Calculations on BaAl2Ge2 (I4/mmm) with r2SCAN yield a V/N of 23.8 Å3/atom. Experimentally, it has a volume of 23.56 Å³/atom (diffraction).
With r2SCAN, we obtain for Fe2PtAl (F-43m) a V/N of 13.1 Å3/atom.